Calculated properties

formula & space group & case & theory & remark & result & experiment \\
\hline
AlGaTe$_{3}$ & Imm2, No. 44 & SL with (m, n) = (1, 1) & DFT-r2SCAN & - & hole effective mass (harmonic mean over directions) 0.370 mₑ; median ħω of optical transitions 4.787 eV & - \\
SnPbBiSbO$_{4}$Cl$_{2}$ & Cm, No. 8 & SL with (m, n) = (2, 2) & LAK & - & CBM effective mass 0.43 mₑ & - \\
HgCu$_{2}$SbSe$_{2}$S$_{2}$ & Fmm2, No. 42 & SL with (m, n) = (1, 1) & DFT-r2SCAN & doubtful: the average over energy may be far from the value at the Fermi level itself, and can even change the other way & density of states within about 0.4 eV of the Fermi energy 0.317 states/eV per atom & - \\
V$_{2}$Cu$_{2}$AlIn & P4/nmm, No. 129 & SL with (m, n) = (2, 2) & DFT-r2SCAN & - & density of states within about 0.4 eV of the Fermi energy 0.521 states/eV per atom & - \\
Hf$_{2}$Ti$_{2}$PdCu & Cmmm, No. 65 & SL with (m, n) = (1, 1) & MACE-MPA-0 (machine-learned potential) & - & G$_{H}$ 43.21 GPa; Hill Young's modulus E$_{H}$ 115.8 GPa; highest zone-center phonon frequency of the computed cell 231.7 cm⁻¹; Poisson's ratio (Hill) 0.340; polycrystalline longitudinal sound velocity 4.256 km s⁻¹; polycrystalline transverse sound velocity 2.095 km s⁻¹ & - \\
Y$_{2}$AlSn$_{2}$ & Immm, No. 71 & - & MS0 & - & density of states within about 0.4 eV of the Fermi energy 0.499 states/eV per atom & - \\
Ge$_{2}$STe & Pm, No. 6 & - & DFT-PBEsol & - & optical absorption threshold at 10 per micron 0.803 eV; reflectance at 589 nm 47.70 %; imaginary part of the refractive index at 589 nm 2.008; index of refraction at 193 nm 1.076; imaginary part of the refractive index at 193 nm 2.101 & - \\
Nb$_{6}$InSn & P$\bar{4}$m2, No. 115 & SL with (m, n) = (2, 2) & SevenNet-l3i5 (machine-learned potential) & - & E$_{f}$ -0.1 eV atom⁻¹ & - \\
SrLiBiTe3 & P21/m & - & AM05 & - & calculated band gap 1.2 eV & - \\
ζ′-Au$_{5}$Sn & - & - & LAK & - & density of states within about 0.4 eV of the Fermi energy 0.272 states/eV per atom & - \\
Rh$_{2}$PtTi$_{4}$ & R$\bar{3}$m, No. 166 & - & DFT-r2SCAN & - & average volume per atom 16 Å^3/atom & - \\
SnGeSe$_{4}$ & I$\bar{4}$, No. 82 & SL with (m, n) = (3, 3) & evGW@r2SCAN & - & optical absorption threshold at 10 per micron 3.281 eV; reflectance at 589 nm 20.64 %; index of refraction at 589 nm 2.665; imaginary part of the refractive index at 589 nm 0.000; index of refraction at 193 nm 2.002; imaginary part of the refractive index at 193 nm 2.143 & - \\
Mg$_{3}$ZnS$_{2}$Te$_{2}$ & Pmm2, No. 25 & - & DFT-HSE06 & - & ρ 3.537 g/cc; average nearest-neighbor distance 2.514 angstrom; a 4.223 angstrom; b-axis lattice constant 8.545 angstrom; unit-cell edge length c 5.955 angstrom; S–neighbour distance averaged over the 4 closest atoms 2.482 angstrom & - \\
MgFePt$_{2}$ & Pmmm, No. 47 & - & OFR2 & - & average volume per atom 14 Å^3/atom & - \\
Ge$_{2}$AsP & Aem2, No. 39 & SL with (m, n) = (2, 2) & DFT-HSE06 & doubtful: it includes the strain energy of another functional's geometry & E$_{f}$ 0.1 eV atom⁻¹ & - \\
Lu$_{2}$TaNbO$_{8}$ & C2, No. 5 & SL with (m, n) = (1, 1) & DFT-r2SCAN & - & average volume per atom 12 Å^3/atom & - \\
Ca$_{2}$Pb$_{2}$AsP & P4mm, No. 99 & - & PET-OMAD-S (machine-learned potential) & - & E$_{f}$ -0.6 eV atom⁻¹ & - \\
Cu2SiGeAs2S2 & R3m & 2 + 2 superlattice & MACE-MPA-0 (machine-learned potential) & - & average volume per atom 20 Å^3/atom & - \\
Nb$_{2}$SeS & Pmm2, No. 25 & SL with (m, n) = (3, 3) & TPSS & - & calculated band gap 0.0 eV & - \\
ScSb & P63/mmc & - & rVV10 & doubtful: it includes the strain energy of another functional's geometry & E$_{f}$ -0.9 eV atom⁻¹ & ScSb (Fm-3m): formation enthalpy -224 kJ/mol (298 K, direct synthesis calorimetry) \\
Sr2Ag2Bi2Se3S3 & Pm & 1 + 1 superlattice & DFT-r2SCAN & - & average volume per atom 26 Å^3/atom & - \\
Eu$_{4}$Bi$_{2}$O & I4/mmm, No. 139 & - & DFT-r2SCAN & doubtful: it includes the strain energy of another functional's geometry & E$_{f}$ -1.7 eV atom⁻¹ & - \\
RbKNb$_{2}$O$_{6}$ & Amm2, No. 38 & SL with (m, n) = (1, 1) & SevenNet-l3i5 (machine-learned potential) & - & G$_{H}$ 46.07 GPa; Hill Young's modulus E$_{H}$ 118.7 GPa; Poisson's ratio (Hill) 0.288; polycrystalline longitudinal sound velocity 5.680 km s⁻¹; polycrystalline transverse sound velocity 3.098 km s⁻¹; θ$_{D}$ from elastic constants 426.2 K & - \\
AuIn & P6$_{3}$/mmc, No. 194 & - & PET-OMAD-S (machine-learned potential) & - & E$_{f}$ -0.2 eV atom⁻¹ & AuIn (phase not stated): formation enthalpy -10.8 kcal/mol (298.15 K) \\